In2Pt (I4/mcm)
functional: PET-OMat-S (machine-learned potential)
E_f: -0.39 eV atom⁻¹

MgMn2Se4 (Fd-3m), spins ferromagnetic
functional: WC
remark: doubtful
density of states within about 0.4 eV of the Fermi energy: 0.745 states/eV per atom
near-EF spin polarization: -59.12 %

L12 Co3Ta (Pm-3m), at 4.5 GPa
functional: PBEsol
mean atomic volume: 11.4 Å³ per atom
measured: Co3Ta (Pm-3m) at ambient pressure: volume 12.36 Å³/atom (diffraction)

Sc4SiO8 (C2/m), at 1.5 GPa
functional: PBEsol
effective mass of electrons: 2.30 m_e

LaO6SbZn2 (R-3)
functional: PBEsol
lowest optical-branch frequency at the BZ center (negative for an imaginary mode): 96.94 1/cm
⟨ε∞⟩: 4.110
n∞ (orientational average): 2.027
birefringence n∥ − n⊥ relative to the optic axis: -0.040

GaIn6Sb (P-6m2)
functional: r2SCAN+SOC
remark: doubtful: it includes the strain energy of another functional's geometry
E_f: 0.08 eV atom⁻¹

NbTaTe5 (Pm), at 4 GPa
functional: PBE
mean atomic volume: 33.1 Å³ per atom

Al3BGa2N6 (P31m), +1% biaxial strain in the (0001) plane
functional: PBEsol
out-of-plane strain ε⊥ for the (0001) orientation: -0.500 %

SrNb2C2 (P2/m)
functional: PET-OMat-S (machine-learned potential)
lowest optical-branch frequency at the BZ center (negative for an imaginary mode): 102.7 1/cm

Nb2Se5Te3W2 (Pm)
functional: PBE+D3(BJ)
E_f: -0.52 eV atom⁻¹

Al2As4BGa (P3m1)
functional: PET-MAD-S 1.6 (machine-learned potential)
Hill shear modulus: 48.75 GPa
E_VRH: 121.0 GPa
elastic modulus C11: 141.7 GPa
elastic modulus C12: 48.64 GPa
elastic modulus C13: 32.80 GPa
elastic modulus C33: 192.5 GPa

KRe2S6 (Fd-3m)
functional: MACE-MPA-0 (machine-learned potential)
mean atomic volume: 24.4 Å³ per atom

SeTe2Zn3 (P3m1), +2% biaxial strain in the (0001) plane
functional: r2SCAN+rVV10
effective mass of electrons: 0.13 m_e

Nb2AgCu3 (P3m1)
functional: r2SCAN
density of states within about 0.2 eV of the Fermi energy: 0.616 states/eV per atom

FeMnNi6 (P4/mmm), at 10 GPa
functional: WC
density of states within about 0.4 eV of the Fermi energy: 0.899 states/eV per atom
near-EF spin polarization: -13.13 %
largest atomic spin magnetic moment: 2.968 Bohr magnetons

CdZn3S3Se (R3m), -1.5% uniaxial strain along [0001]
functional: PBEsol
unit cell dimension a: 7.886 Å
unit-cell edge length c: 9.429 Å
density: 4.745 g/cm3
mean distance to the closest neighbouring atom: 2.368 Å
minimum first-shell distance around S: 2.336 Å
first-shell S bond distance (max.): 2.499 Å

Fe4Ge7Sn (Amm2), -2% biaxial strain in the (100) plane
functional: LDA
magnetic moment: 0.38 μB per atom

C4Si3Sn (P-43m)
functional: PBEsol
effective mass of electrons: 0.59 m_e

Eu2NdMn6Si6 (I4/mmm)
functional: PBE+U
E_f: -0.43 eV atom⁻¹

CdPbSSe (R3m)
functional: PET-OMat-S (machine-learned potential)
lowest optical-branch frequency at the BZ center (negative for an imaginary mode): 22.06 1/cm

half-Heusler NiSbSc (F-43m)
functional: PBEsol
bulk modulus K: 115 GPa

AlBa4FeNb2O12 (Amm2), +3% uniaxial strain along [010]
functional: HSE06
largest atomic spin magnetic moment: 4.195 Bohr magnetons

TlBiS2 (thallium bismuth sulfide) (R-3m), at 1.5 GPa
functional: BLYP
mean atomic volume: 29.0 Å³ per atom
measured: TlBiS2 (R-3m) at ambient pressure: volume 26.59 Å³/atom (295 K, diffraction)

Ga3AlP4 (P3m1), +1% uniaxial strain along [0001]
functional: PBEsol
remark: without LO-TO splitting
highest-frequency Γ mode without LO–TO splitting: 437 1/cm